First-principles data

perovskite KZnF3 [Pm-3m, no. 221]
functional: HSE06
computed band-gap energy: 6.3 eV

ordered GaSe0.5S0.5 [Cm, no. 8], 2D slab, number of layers: 2
functional: PBE0@PBE
computed band-gap energy: 3.2 eV

Sn4Si4C5Ge3 [Pm, no. 6]
functional: r2SCAN+rVV10
density of states within about 0.4 eV of the Fermi energy: 0.119 states/eV per atom

Ni2GeSi, (100) film, about 9 Å thick, with V for the outermost Ge
functional: PBE
net spin moment: 0.3 Bohr magnetons per atom

monoclinic HfO2 [P21/c, no. 14], (010) surface plane, 10.4-Å-thick slab
functional: RPBE
remark: doubtful: it includes the strain energy of another functional's geometry
E_surf: 2.3 J m-2

α-WSi2, (001) surface plane, 11.7-Å-thick slab
functional: rev-vdW-DF2
E_surf: 2.7 J m-2

MAX-phase Mo2GaC, neutral V_Mo, 32-atom supercell, referenced to the pure elements
functional: PBEsol
defect formation energy: 1.4 eV

Si6C5Ge [Pmm2, no. 25], In_Si (site 3 of 4), 1-in-24 replacement
functional: PBEsol
substitution energy E_sub: 2.4 eV

RbCl [R-3m, no. 166], Ba_Rb, 25% Ba-doped, under +1% (111) epitaxial strain
functional: PBE
lattice parameter a: 5.713 Å
c-axis length: 6.797 Å
mean distance between the dopant and its 8 nearest neighbours: 3.465 Å
volume change per atom: -0.399 %

Ni3Fe, (111) film, about 8 Å thick, with Co for the outermost Ni
functional: PBEsol
work function Φ: 5.2 eV

Au [Im-3m, no. 229], (111) surface plane, 8.6-Å-thick slab
functional: PBE+D3(BJ)
density of states within about 0.2 eV of the Fermi energy: 0.390 states/eV per atom

YScInN3 [P3m1, no. 156], neutral Sc_In, 24-atom supercell, referenced to the pure elements
functional: r2SCAN
defect formation energy: -4.3 eV

GeHfSiN4 [P21/m, no. 11]
functional: HSE06
remark: doubtful: it includes the strain energy of another functional's geometry
ΔE_mix vs. P21/m GeSi2N4 and P21/m GeHf2N4: 62.2 meV atom⁻¹

orthorhombic PtSi [Pnma, no. 62], (001) surface plane, 11.8-Å-thick slab
functional: optB86b-vdW
remark: doubtful: it includes the strain energy of another functional's geometry
E_surf: 1.7 J m-2

GaAlAsSb [R3m, no. 160], (11-20) surface plane, 10.6-Å-thick slab
functional: LDA
CBM depth below vacuum: 4.5 eV

SiGe [C2/c]
functional: LDA
remark: doubtful: it includes the strain energy of another functional's geometry
ΔE_f: 0.1 eV per atom

IrSbS [Pmn21], (100) surface, 7.7 Å film
functional: LDA
work function Φ: 5.2 eV

ordered WTe1.5S0.5 [Cm, no. 8], 2D slab, layer number N = 1
functional: HSE06@PBE
computed minimum direct band gap: 1.503 eV

Cs3RbBr2I2 [I4mm]
functional: PET-OMat-S (machine-learned potential)
ΔE_f: -1.7 eV per atom

α-Ga2O3 [R-3c], (0001) surface, 11.2 Å film
functional: PBE
E_vac − E_VBM: 7.0 eV

HfC [P63mc], N substituting for C (site 2 of 2), 1 in 16
functional: r2SCAN
computed maximum bandgap in the neighbourhood of the Fermi energy: 1.081 eV
computed electronic gap between occupied and empty levels: 0.000 eV

Fe3Co2Pt [P4/mmm, no. 123]
functional: LDA
density of states within about 0.2 eV of the Fermi energy: 0.769 states/eV per atom
spin polarization around the Fermi energy: -55.05 %
largest atomic spin magnetic moment: 2.849 μB

h-MgO
functional: PBEsol
lattice parameter a: 3.494 Å
c-axis length: 4.194 Å
calculated density: 3.019 g cm⁻³
mean nearest-neighbour distance: 2.017 Å
separation of the closest pair of atoms: 2.017 Å
observed: MgO (Fm-3m): density = 3.58 g/cm³ (Irtran 5)

HgTe [F-43m, no. 216]
functional: SevenNet-l3i5 (machine-learned potential)
B_0: 33 GPa
observed: bulk modulus = 42.3 GPa (zincblende)

hcp Sr, (10-10) surface plane, 3.6-Å-thick slab
functional: PBE
density of states within about 0.2 eV of the Fermi energy: 1.604 states/eV per atom

CuInAl [F-43m], (110) surface, 8.6 Å film
functional: PBE
work function Φ: 4.4 eV

Ge-III
functional: PBEsol
atomic volume: 20 Å3/atom
observed: volume = 20.45 Å³/atom (diffraction)

YLuSi2O7 [C2], N substituting for O (site 3 of 4), 14.3% N
functional: PBE
lattice parameter a: 6.887 Å
unit cell dimension b: 8.980 Å
c-axis length: 4.808 Å
mean distance between the dopant and its 2 nearest neighbours: 1.712 Å
volume change per atom: 1.696 %

InP, (110) surface plane, 10.4-Å-thick slab
functional: HSEsol
E_vac − E_VBM: 5.6 eV
observed: ionisation energy = 5.69 eV ((110) face, photoelectric threshold)

In3AlNP3 [Amm2, no. 38], Ge_Al, doped with 25% germanium
functional: PBE
lattice parameter a: 3.968 Å
unit cell dimension b: 7.976 Å
c-axis length: 11.27 Å
mean distance between the dopant and its 4 nearest neighbours: 2.355 Å
volume change per atom: 0.504 %

PdZn [R-3m]
functional: SevenNet-l3i5 (machine-learned potential)
atomic volume: 15 Å3/atom
observed: PdZn (P4/mmm): volume = 14.06 Å³/atom (diffraction)

pyrite-type AuSb2, (001) surface plane, 6.8-Å-thick slab
functional: PBEsol
remark: doubtful: the cells may differ in a second way, such as a distortion that only some of them made, so their differences needn't come from the stated change
work function Φ: 4.5 eV